Simulation summary

BiBO3 (bismuth orthoborate) (P6322) / r2SCAN+rVV10 / E_f: -2.0 eV/atom
Na3NiO2N (Cmc21) / r²SCAN / E_f: -0.8 eV/atom
NbO (Pm-3m) / GGA-PBE / E_f: -2.0 eV/atom [observed: formation enthalpy -419.7 kJ/mol (298 K, Kubaschewski thermochemical tables)]
UNi4Al (Cmmm) / r²SCAN / E_f: -0.4 eV/atom
Mn4B6O13 (I-43m) / r2SCAN+U / E_f: -2.5 eV/atom
Ta3BeB5 (P-62m) / r²SCAN / E_f: -0.7 eV/atom
SrZn2P2 (P-3m1) / HSEsol / E_f: -0.8 eV/atom
CaUO4 (R-3m) / r²SCAN / E_f: -3.5 eV/atom [observed: formation enthalpy -3.458 eV/atom]
LiEuOTe (P4/nmm) / r²SCAN / E_f: -2.1 eV/atom
CrWF6 (R3) / r2SCAN+U / E_f: -2.7 eV/atom
LiRe2O6 (Immm) / r²SCAN / E_f: -1.8 eV/atom
Rb2AgHgF6 (I4/m) / r²SCAN / E_f: -2.1 eV/atom
NaTlF4 (I41/amd) / r2SCAN+rVV10 / E_f: -2.4 eV/atom
SrLa4Sb4Se (I4/mmm) / r²SCAN / E_f: -1.7 eV/atom
CdTeO4 (cadmium tellurate) (P2/c) / r²SCAN / E_f: -1.2 eV/atom
Zr2Mn2TlAl (Cmcm) / GGA-PBE / E_f: -0.1 eV/atom
CaAlSi (Pnma) / r²SCAN / E_f: -0.4 eV/atom
LiCaSbO4 (P2/m) / r²SCAN / E_f: -2.2 eV/atom
Rb2BeF4 (rubidium fluoroberyllate) (Fd-3m) / GGA-PBE / E_f: -2.9 eV/atom
Li6Zr2O7 (C2/c) / r²SCAN / E_f: -2.8 eV/atom
Cs3CoS3 (Cmcm) / GGA-PBEsol / E_f: -0.8 eV/atom
C14 Laves phase NbCo2 / r²SCAN / E_f: -0.1 eV/atom [observed: NbCo2 (Fd-3m): formation enthalpy -13.7 kcal/mol (298 K)]
Si2H4Cl3 (P1) / PBE+D3 / E_f: -0.4 eV/atom
Cs3LiPb4 (Pmmn) / r²SCAN / E_f: -0.4 eV/atom
Y2NiMnO6 (P21/c) / r2SCAN+U / E_f: -2.9 eV/atom
YbCN3H3 (P63/m) / GGA-PBE / E_f: -0.5 eV/atom
AgSbTe2 (R-3m) / r²SCAN / E_f: -0.1 eV/atom [observed: AgSbTe2 (Fm-3m): formation enthalpy -44.5 kJ/mol (298 K, EMF)]
CsMn4AlAs4 (I-4m2) / r2SCAN+rVV10 / E_f: -0.5 eV/atom
ReO2Cl2 (C2/m) / r2SCAN+rVV10 / E_f: -1.3 eV/atom
K2CrSe2 (Cmc21) / GGA-PBE / E_f: -0.8 eV/atom
CoPa2O6 (Pbcn) / r2SCAN+U / E_f: -3.4 eV/atom
CuMo2Br3Cl4 (P21/m) / r²SCAN / E_f: -0.9 eV/atom